Calculated properties

Task: estimate the HSE06@PBE result for CdSnS2 in R-3m, no. 166.
Answer: computed band-gap energy 0.69 eV

Q: What does GGA-PBEsol give for Cs3BiCl6 (cesium hexachlorobismuthate(III)) in Fm-3m, no. 225?
A: The average volume per atom is 40.6 Å³ per atom.
Experiment gives Cs3BiCl6 (C2/c) a volume of 36.04 Å³/atom (diffraction).

Task: estimate the AM05 result for LuYO3 in P3m1, no. 156 (+1% biaxial strain in the (11-20) plane).
Answer: computed minimum direct band gap 4.025 eV

Q: What does GGA-PBE give for BaNiBi in Pnma?
A: The total magnetic moment per atom is 0.00 μB/atom.